Simulation summary

| Formula | Symmetry | Case | Theory | Remark | Result | experimental value |
|---|---|---|---|---|---|---|
| TiIrPd2Si4 | Pm, no. 6 | - | PW91 | - | heat of formation -0.46 eV per atom | - |
| BiPSe4 | Cmcm, no. 63 | - | DFT-r2SCAN | - | heat of formation -0.13 eV per atom | - |
| vacancy-ordered double perovskite Cs2PtI6 | - | +1.2% biaxial strain in the (001) plane | HSE06@PBE | - | theoretical minimum direct energy gap 1.308 eV | unstrained Cs2PtI6 (Fm-3m): band gap 1.3 eV (powder, experimental gap) |
| Mn2Pt2SnSb | R3m, no. 160 | - | DFT-PBEsol | - | near-Fermi-level density of states (DOS, window half-width ≈ 0.2 eV) 0.417 states/eV per atom; spin polarisation of the electronic states near the Fermi level 22.54 %; maximum local spin moment 3.670 μB | - |
| Si-I | - | - | revPBE | doubtful: it includes the strain energy of another functional's geometry | relative energy ΔE vs. the lonsdaleite-type polymorph -11.25 meV atom⁻¹ | - |
| ordered HgS0.5Te0.5 | R3m, no. 160 | - | PET-OMat-S (machine-learned potential) | without LO-TO splitting | highest-frequency Γ mode without LO–TO splitting 221 cm⁻¹ | - |
| PdPTe | Cm, no. 8 | -1% uniaxial strain along [100] | DFT (LDA) | - | a-axis lattice constant 6.838 angstrom; cell parameter along the b axis 3.646 angstrom; c-axis lattice parameter 4.622 angstrom; ρ 7.653 g/cm³; avg. NN distance r_NN 2.458 angstrom; minimum first-shell distance around Te 2.627 angstrom | - |
| LiWO3 | Pm-3m | - | DFT-r2SCAN | - | ρ 6.884 g/cm³; avg. NN distance r_NN 2.091 angstrom; a-axis lattice constant 3.862 angstrom; average of the 12 shortest interatomic distances from the Li site 2.731 angstrom | - |